La2Hf2O5Se2 (I4/mmm, no. 139), (001)-plane biaxial strain: +1.5%, cell clamped out of plane by hybrid DFT (HSE06) -> calculated electronic band gap 3.01 eV
FePdCu2 (I-4m2, no. 119), magnetic configuration: parallel by hybrid DFT (HSE06) -> calculated electronic band gap 0.00 eV
C10H12N2 (P21/c) by evGW@r2SCAN -> calculated electronic band gap 7.07 eV
VPt2S6 (P-3m1, no. 164), pressurized to 8 GPa by PBEsol+DMFT -> calculated electronic band gap 0.00 eV
BaSiO3 (P212121), at 3 GPa by DD-r2SCANH -> calculated electronic band gap 8.36 eV
Cd2Al2Te5 (P-3m1, no. 164) by rev-vdW-DF2 -> calculated electronic band gap 0.00 eV
RhCo2Cu2Al (Imm2) by r2SCAN+rVV10 -> calculated electronic band gap 0.00 eV
Ir4Rh4Zn4Al3Ge (P-42m) by DFT (r2SCAN) -> calculated electronic band gap 0.00 eV
fergusonite YNbO4 (C2/c, no. 15), biaxial ε∥ = -2.25%, (010) plane by DFT-PBEsol -> calculated electronic band gap 3.51 eV [measured: unstrained YNbO4 (monoclinic fergusonite, C2/c): band gap = 4.55 eV (powder, UV-vis diffuse reflectance)]
PbLa2Nb2O9 (I4/mmm), on the lattice of BaLa2Nb2O9 by PBE0 -> calculated electronic band gap 3.47 eV
TiS3 (P21/m), +5.4% shear strain between [100] and [010] by LC-ωPBE -> calculated electronic band gap 5.63 eV [measured: unstrained TiS3 (P21/m): band gap = 1.3 eV]
CTe2 (Pbcn, no. 60) by GLLB-SC -> calculated electronic band gap 1.60 eV
Cr3B4 (Immm, no. 71), pressurized to 8 GPa by rSCAN -> calculated electronic band gap 0.00 eV [measured: Cr3B4 (Immm) at ambient pressure: band gap = 0 eV (metallic, no gap)]
KTaO3 (Pm-3m), +1% biaxial strain in the (110) plane by SCAN -> calculated electronic band gap 2.51 eV [measured: unstrained KTaO3 (cubic perovskite, Pm-3m): band gap = 3.57 eV (electroreflectance)]
CsRbK2Ca4P4 (I4mm, no. 107) by TASK -> calculated electronic band gap 3.28 eV
spinel Co3Se4 by PBEsol+DMFT -> calculated electronic band gap 0.00 eV
Mg3Sc2O6 (R3m, no. 160) by hybrid DFT (HSE06) -> calculated electronic band gap 4.23 eV
Na3VTe4 (I-43m) by evGW@r2SCAN -> calculated electronic band gap 1.45 eV
ScB3N4 (P-43m, no. 215), ordered P-43m structure by B3PW91 -> calculated electronic band gap 4.60 eV
Ag3AuSe2 (R32, no. 155) by DFT (r2SCAN) -> calculated electronic band gap 0.17 eV [measured: Ag3AuSe2 (I4132): band gap = 0.9 eV (powder, diffuse reflectance)]
wurtzite HgS by PBE0 -> calculated electronic band gap 1.07 eV [measured: HgS (P3121): band gap = 2.1 eV (red form)]
HgGaSbSe (R3m, no. 160) by hybrid DFT (HSE06) -> calculated electronic band gap 0.25 eV
Ir5Ni (Amm2, no. 38), pressurized to 2 GPa by v2-sregTM -> calculated electronic band gap 0.00 eV
Ba2Cd4InSi3 (P-4m2, no. 115), cell parameters taken from Ba2Ag4InSi3 by AM05 -> calculated electronic band gap 0.00 eV
Cu2HgGeSe2Te2 (Fmm2, no. 42) by DFT (r2SCAN) -> calculated electronic band gap 0.00 eV
MnCoGe (P63/mmc), -2.25% uniaxial strain along [11-20], other dimensions held by HISS -> calculated electronic band gap 0.00 eV
Cu6MoO8 (Pm-3, no. 200), under uniaxial strain of -1.2% in the [110] direction by optB88-vdW -> calculated electronic band gap 0.00 eV
W2SnS6 (P3m1, no. 156), biaxial ε∥ = -3%, (0001) plane by vdW-DF2 -> calculated electronic band gap 0.00 eV
Cd5HgO6 (C2/m, no. 12) by optB88-vdW -> calculated electronic band gap 0.00 eV
CaAuAs (P-6m2, no. 187) by AM05 -> calculated electronic band gap 0.00 eV
Sr2Cu2HfSe5 (C2/m) by hybrid DFT (HSE06) -> calculated electronic band gap 0.82 eV
RuIn3 (P42/mnm) by CAM-B3LYP -> calculated electronic band gap 2.88 eV